First-principles data

Within LDA, Sn5Pb3 (C222) is found to have a D(E) averaged from about 0.2 eV below to about 0.2 eV above EF of 0.535 states/eV per atom. Mo2HfWS8 (P-6m2) was studied in GFN1-xTB (tight binding) (remark: doubtful: it relaxed to a cell whose proportions differ from the given one's by over 8%), where its theoretical band gap Eg equals 0.34 eV. spinel CuGa2O4 (Fd-3m) was studied in LDA (remark: not the ground state), where its maximum site-projected spin moment equals 0.545 μ_B. Within LAK, AuLi2Ge (F-43m) is found to have a D(E) averaged from about 0.2 eV below to about 0.2 eV above EF of 0.251 states/eV per atom and a mean magnitude of the group velocity on the Fermi surface of 10.08 10⁵ m/s. Within GGA-PBEsol, AlScN2 (C2/m) (-3% uniaxial strain along [001], other dimensions held) is found to have a theoretical minimum direct band gap of 1.493 eV. Zn5CdO6 (P3m1) (-0.5% biaxial strain in the (0001) plane) was studied in GGA-PBE, where its lattice parameter along the a axis equals 3.314 angstrom, its cell parameter along the c axis equals 16.44 angstrom, its mass density equals 5.684 g/cm³, its mean nearest-neighbour distance equals 2.011 angstrom, its shortest Cd–neighbor distance in the first coordination shell equals 2.170 angstrom and its first-shell Cd bond distance (max.) equals 2.241 angstrom. Within LDA, thallium calcium chloride (Pm-3m) (on the lattice of CsCaCl3) is found to have a polycrystalline shear modulus in the Voigt-Reuss-Hill approximation of 12.37 GPa, a VRH-averaged elastic modulus E of 32.48 GPa, a second-order elastic constant C11 of 67.80 GPa, a second-order elastic constant C12 of 9.47 GPa and a second-order elastic constant C44 of 6.36 GPa. Within SevenNet-l3i5 (machine-learned potential), GeSn4S5 (I4/mmm) is found to have a formation energy from the elements of -0.36 eV atom⁻¹. Within Stillinger-Weber (force field), Hg5Cd5S2Se8 (Cm) is found to have a bulk modulus B0 of 55 GPa. Experiment gives Co2MnGe (Fm-3m) a = 5.743 Å (L2_1 full Heusler). full-Heusler Co2MnGe was studied in GGA-PBE, where its mass density equals 8.658 g/cm³, its mean nearest-neighbour distance equals 2.482 angstrom, its lattice parameter along the a axis equals 5.732 angstrom and its average Mn-site bond length (8 nearest neighbors) equals 2.482 angstrom. Within GW (G0W0 from PBE), NaRbH2O2 (Pm) (-2% uniaxial strain along [001]) is found to have a theoretical minimum direct band gap of 5.265 eV. AlB2N3 (Amm2) (at 2 GPa) was studied in rev-vdW-DF2, where its mean atomic volume equals 9.7 Å³ per atom. AgTi2 (I4/mmm) (on the lattice of Zr2Ag) was studied in r²SCAN (remark: doubtful), where its D(E) averaged from about 0.2 eV below to about 0.2 eV above EF equals 0.607 states/eV per atom. WHfO5 (Amm2) was studied in PET-OMat-S (machine-learned potential), where its mean atomic volume equals 14.6 Å³ per atom. Within TPSS, FeCoPtNi (Pmmm) (remark: doubtful) is found to have a mean magnitude of the group velocity on the Fermi surface of 3.973 10⁵ m/s. An atomically thin sheet of SnSeTe (+2.4% biaxial strain in its plane) was studied in PW91 (remark: doubtful), where its E_strain equals 9.138 meV atom⁻¹.